PET-OMat-S (machine-learned potential) run on Fe2LaMgSb2 in P-3m1 finished: volume = 20.6 Å³ per atom
HSEsol run on MgCdAgInS4 in Cm, +5.4% shear strain between [001] and [010] finished: calculated smallest direct gap = 1.415 eV, median optical transition energy = 6.846 eV
evGW0@PBEsol run on CO2 (carbon dioxide) in P4_2/mnm, under 1 GPa pressure finished: calculated bandgap energy = 10.83 eV
r2SCAN+rVV10 run on Ga2GeSe4, two-dimensional crystal finished: average DOS within approximately ±0.2 eV of the Fermi level = 0.199 states/eV per atom
HSE run on Ag8BiIn3 in R3m finished: formation energy per atom = 0.01 eV/atom
PET-MAD-S 1.6+D3(BJ) (machine-learned potential) run on C12H10Cl2ZnN2O4 in P-1 finished: volume = 10.3 Å³ per atom
HSE run on Np3Tl in Pm-3m finished: volume = 29.9 Å³ per atom [experimental value: volume = 26.16 Å³/atom (diffraction)]
GGA-PBEsol run on BaCdGeS4 in P2_1/m finished: average electron effective mass = 0.54 mₑ
r²SCAN run on CoSi2TaZr in C2/m finished: calculated bandgap energy = 0.00 eV
GGA-PBEsol run on AlPZr3 in Cmcm finished: formation energy per atom = -0.79 eV/atom
Stillinger-Weber (force field) run on Hg3Cd5S7Se in P3m1 finished: G_VRH = 33.06 GPa, aggregate Young's modulus Y (VRH) = 84.35 GPa, single-crystal elastic constant C11 = 109.2 GPa, single-crystal elastic constant C12 = 41.15 GPa, single-crystal elastic constant C13 = 37.40 GPa, single-crystal elastic constant C33 = 114.1 GPa
PET-OMat-S (machine-learned potential) run on orthorhombic iron tetraboride, -1.5% isotropic strain within the (001) plane finished: volume = 7.0 Å³ per atom [experimental value: unstrained FeB4 (Pnnm): volume = 7.28 Å³/atom (diffraction)]
GGA-PBEsol run on L12 CrPt3 in Pm-3m, +3% isotropic strain within the (110) plane finished: magnetic moment per atom = 0.68 μ_B/atom [experimental value: unstrained Cr0.25Pt0.75 (Pm-3m): saturation moment per atom = 0.63 μB (spontaneous magnetization)]
LDA run on Hf2PtSi2 in C2/m finished: average DOS within approximately ±0.2 eV of the Fermi level = 0.452 states/eV per atom
vdW-DF-cx run on C2PSeZr4 in P-6m2, fixed Ti4C2PSe cell finished: average DOS within approximately ±0.2 eV of the Fermi level = 0.348 states/eV per atom
MACE-MPA-0+D3(BJ) (machine-learned potential) run on Al2As5BGa2 in P1, 53% unlike-species pairs, P1 ordering finished: volume = 20.9 Å³ per atom